Calculated properties

| Formula | Space group | System | Functional | Remark | Result | experimental value |
|---|---|---|---|---|---|---|
| orthorhombic BaF4Zn | Cmc21, #36 | - | DFT (PBEsol) | - | mean atomic volume 14.8 Å³/atom | volume 14.79 Å³/atom (50 K, diffraction) |
| tetradymite-type Sb2SeTe2 | R-3m | sheet, 1 layer | HSE06+D3(BJ) | - | computed energy band gap 0.99 eV | bulk Sb2SeTe2 (R-3m): band gap 0.34 eV (296 K, optical transmission) |
| (101) tetragonal AuPZr4 surface | P4/mcc, #124 | 6.2 Å film | DFT (PBEsol) | - | mean nearest-neighbour (NN) spacing 2.657 Å; height difference between the highest and lowest nuclei in the film 4.610 Å; minimum interatomic distance 2.558 Å | - |
| (110) cubic CuLiPd2 surface | Fm-3m, #225 | 10.6 Å film | DFT (r2SCAN) | doubtful: it includes the strain energy of another functional's geometry | E_surf 1.35 J m⁻² | - |
| CoFe | Cmme | (010) surface, 7.9 Å film | MACE-MPA-0 (machine-learned potential) | - | E_surf 2.33 J m⁻² | - |
| rhombohedral C3Hf2NZr2 | R-3m, #166 | - | DFT-LDA | - | density of electronic states g(E) within roughly 0.2 eV on either side of the Fermi level 0.151 states/eV per atom | - |
| (100) rutile O2Ti surface | - | 4.6 Å film | DFT (PBE) | - | valence band maximum below the vacuum level 7.98 eV | O2Ti (P42/mnm): ionisation energy 8 eV ((110) face) |
| (10-10) wurtzite MgTe surface | - | 8.0 Å film | DFT (PBE) | - | electron affinity (EA) 3.35 eV | - |
| Ti3VCN | Imm2 | (100) surface, 6.1 Å film | optB88-vdW | doubtful: it includes the strain energy of another functional's geometry | E_surf 2.30 J m⁻² | - |
| rhombohedral AlGa2In2N5 | R3m, #160 | neutral Al_{In} (site 2 of 2), 40-atom cell, from the pure elements | DFT-LDA | - | formation enthalpy -2.76 eV | - |
| monoclinic NbSi4Y | C2, #5 | Sc_{Nb}, 1 in 5 | DFT (PBEsol) | doubtful: the average over energy may be far from the value at the Fermi level itself, and can even change the other way | density of electronic states g(E) within roughly 0.4 eV on either side of the Fermi level 0.261 states/eV per atom | - |
| Al5Ga3Te4Se4 | - | neutral Se vacancy (site 2 of 3) in a sheet, 32-atom cell | DFT (PBE) | doubtful | electron affinity (EA) 4.22 eV | - |
| SrPd2As2 | I4/mmm | (100) surface, 8.7 Å film | DFT (r2SCAN) | doubtful | density of electronic states g(E) within roughly 0.2 eV on either side of the Fermi level 0.362 states/eV per atom | - |
| tetragonal HfO8TiZr2 | I-4, #82 | - | DFT (r2SCAN) | - | mean atomic volume 11.0 Å³/atom | - |
| pyrite-type MgTe2 | Pa-3 | - | DFT (r2SCAN) | - | a 7.078 Å; ρ 5.235 g/cc; mean nearest-neighbour (NN) spacing 2.832 Å; average nearest-neighbor distance around Mg (CN = 6) 2.964 Å | a = 7.025 Å (diffraction) |
| tetragonal NbO4V | I41md, #109 | - | r2SCAN+rVV10 | - | net magnetic moment μ 0.33 μB per atom | - |
| 6R-S2Ta | - | neutral V_{S} (site 1 of 4), 24-atom cell | r2SCAN+rVV10 | - | density of electronic states g(E) within roughly 0.4 eV on either side of the Fermi level 0.469 states/eV per atom | - |
| orthorhombic GeS | Pnma | sheet, 4 layers | rev-vdW-DF2 | - | cleavage energy E_cl 0.52 J m⁻² | - |
| tetragonal FeLiP | P4/nmm, #129 | Mo_{Fe}, 1 in 8 | revTPSS | - | density of electronic states g(E) within roughly 0.4 eV on either side of the Fermi level 0.459 states/eV per atom; spin polarization near the Fermi level -23.48 %; total spin magnetic moment of the cell 3.578 μ_B; largest local magnetic moment (spin contribution) 0.914 μ_B | - |
| (110) B3 OZn surface | - | 9.8 Å film | DFT (PBE) | - | mean nearest-neighbour (NN) spacing 1.952 Å; height difference between the highest and lowest nuclei in the film 8.197 Å; minimum interatomic distance 1.879 Å | - |
| monoclinic AlInO3 | Cm, #8 | - | DFT (PBEsol) | - | B_0 174 GPa | - |
| (11-20) trigonal As2Be2Mg surface | P-3m1, #164 | 7.5 Å film | LAK | - | computed energy band gap 1.54 eV | - |
| tetragonal Br2Cs2I4Sn | I4/mmm, #139 | - | DFT (PBE) | - | a 8.376 Å; cell length c 11.77 Å | - |
| orthorhombic Mo2Si6W | C222, #21 | Ta_{W}, 1 in 4 | DFT (PBEsol) | - | computed gap between the highest occupied and lowest unoccupied levels 0.000 eV | - |
| monoclinic NbPdS6Ta | Cm, #8 | two-dimensional crystal, 1 layer | r2SCAN+rVV10 | doubtful: it includes the strain energy of another functional's geometry | formation energy per atom -0.95 eV atom⁻¹ | - |
| TiGeSi | Fdd2 | (100) surface, 4.9 Å film | DFT-LDA | - | density of electronic states g(E) within roughly 0.4 eV on either side of the Fermi level 0.541 states/eV per atom | - |
| trigonal BiO6SbSr | P312, #149 | - | DFT (PBEsol) | - | directionally averaged hole effective mass (harmonic mean) 3.724 mₑ; Voigt–Reuss–Hill shear modulus 41.37 GPa; polycrystalline Young's modulus (Hill) 107.3 GPa; maximum phonon frequency at Γ (simulation cell) 627.0 cm^-1; ΔE_mix vs. P-31m SrBi2O6 and P-31m SrSb2O6 3.374 meV atom⁻¹; Poisson's ratio (Hill) 0.297 | - |
| (110) zinc blende AsGa surface | - | 4.0 Å film | PBEsol+D3 | - | electron affinity (EA) 3.53 eV | electron affinity 4.07 eV (single crystal, (110) face, photoelectric threshold minus gap) |
| hexagonal As2CSc2Sr2 | P-6m2, #187 | - | DFT (PBEsol) | - | a 4.008 Å; cell length c 12.47 Å | - |
| hexagonal PbTi3 | P63/mmc, #194 | Mg_{Pb}, under +1.2% of biaxial strain in the (0001) plane, 25% Mg | DFT-LDA | - | density of electronic states g(E) within roughly 0.4 eV on either side of the Fermi level 1.238 states/eV per atom | - |
| (11-20) trigonal CuS2Sc surface | P3m1, #156 | 7.5 Å film | DFT (PBE) | - | E_surf 0.54 J m⁻² | - |
| ZrS2 | - | neutral S vacancy in a sheet, 36-atom cell | DFT (PBEsol) | doubtful | total spin magnetic moment of the cell 0.470 μ_B; largest local magnetic moment (spin contribution) 0.026 μ_B | - |